First-principles data

1. Sc2Au2O3Se3 (space group C2), -1% uniaxial strain along [100]: PET-OMAD-S+D3(BJ) (machine-learned potential) energy relative to the unstrained cell 0.821 meV/atom, uniaxial stress, positive in tension -1.508 GPa
2. ordered Mg0.5Cd0.5Te (space group P3m1), +1.5% biaxial strain in the (0001) plane: DFT-PBEsol (remark: doubtful) mean electronic relative permittivity 6.984
3. ruthenia (space group P4_2/mnm), -2.4% biaxial strain in the (001) plane: r2SCAN+rVV10 calculated band gap 0.0 eV; vs observed: unstrained RuO2 (P42/mnm): band gap = 0 eV (a metal, no gap)
4. MnNiSSe (space group Pmc2_1), +0.5% uniaxial strain along [100]: DFT (LDA) volume 17 Å³ per atom